DFT results

BaFe2Se3 (space group Pnma); revPBE+D3; longitudinal speed of sound 3.42 km/s; transverse speed of sound 1.90 km/s; Debye temperature 218 K; vs expt.: Debye temperature 205 K (orthorhombic, double chains of edge-sharing FeSe4 tetrahedra, single crystal, calorimetric, heat capacity)
rock-salt ClNa (space group Fm-3m); rVV10; lattice constant a 5.600 Å; vs expt.: a = 5.64 Å
weissbergite (S2SbTl) (space group P-1), on the r2SCAN+rVV10 structure; G₀W₀@r2SCAN; calculated least direct gap 2.20 eV; vs expt.: smallest direct gap 1.69 eV (300 K, reflectivity)
thio-LISICON GeLi4S4; r2SCAN meta-GGA; cohesive energy 3.65 eV per atom